Simulation summary

At the PET-OMat-S (machine-learned potential) level, IrNi2Ag [R-3m, rhombohedral] (remark: without LO-TO splitting) shows a top zone-centre optical mode of 241 cm-1.
At the DD-RSH-CAM level, Y2TeSeF2 [C2/m, monoclinic] (+1% biaxial strain parallel to (010), zero out-of-plane strain) shows a theoretical minimum direct band gap of 2.033 eV.
At the SevenNet-l3i5+D3(BJ) (machine-learned potential) level, AgZn2AlS2O2 [Fmm2, orthorhombic] shows a formation energy per atom of -1.17 eV per atom.
In experiments on SrO (Fm-3m), the volume is 17.19 Å³/atom (298 K, diffraction). At the rigid-ion Morse (force field) level, rock salt SrO shows a cell volume per atom of 17.0 Å³ per atom.
According to r2SCAN+D3(BJ)-ATM, Ca3CdO4 [Pmmm] (-1% biaxial strain in the (001) plane) has a static dielectric constant κ of 13.9.
According to GGA-PBEsol, Y2ScInN4 [Cmmm, orthorhombic] (remark: doubtful) has a mean electronic dielectric constant ε∞ of 10.15 and a mean long-wavelength refractive index of 3.186.
At the HSE03 level, Sc2ZrN [Immm, orthorhombic] shows a near-Fermi-level density of states (DOS, window half-width ≈ 0.2 eV) of 0.672 states/eV per atom and a mean Fermi speed of 3.217 10⁵ m/s.
According to N12, L12 NbCo3 [Pm-3m] has a lowest q = 0 optical phonon frequency ν_opt (minus sign if imaginary) of 181.3 cm-1.
According to GFN1-xTB (tight binding), InB3P2As2 [Cm, monoclinic] has a lowest q = 0 optical phonon frequency ν_opt (minus sign if imaginary) of -84.50 cm-1.
According to GW (G₀W₀@r2SCAN), ScInAlN3 [P3m1, trigonal] ((0001) in-plane biaxial strain of +1%) has a theoretical minimum direct band gap of 3.563 eV.
According to HSE06, Sr2FeO2F2 [I4/mmm, tetragonal] (-1.2% [110] uniaxial strain) has a net magnetization of 0.57 Bohr magnetons per atom.
At the GGA-PBEsol level, MgCd2ZnSe4 [Pm, monoclinic] (pressure: 0.5 GPa) shows a cell volume per atom of 25.9 Å³ per atom.
According to MACE-MPA-0 (machine-learned potential), NiGaGe [P4/nmm, tetragonal] has a Hill shear modulus of 39.30 GPa, an E_VRH of 103.7 GPa, an elastic modulus C11 of 149.7 GPa, an elastic modulus C12 of 48.63 GPa, an elastic modulus C13 of 71.27 GPa and an elastic modulus C33 of 196.5 GPa.
According to LDA+SOC, Ba3Mg2Cu2As4 [P-3m1, trigonal] (remark: without LO-TO splitting) has a top zone-centre optical mode of 285 cm-1.
According to GGA-PBEsol, rhombohedral NiF3 [R-3c] has a highest spin moment of any atom of 0.799 μ_B.
According to PBEsol+DMFT, epsilon-TiO ((0001) in-plane biaxial strain of +3%) has a largest persistent d-electron local moment in the paramagnet of 0.058 μ_B, a maximum equal-time d-shell moment of 1.478 μ_B and a quasi-particle mass in units of the bare band mass of 1.235.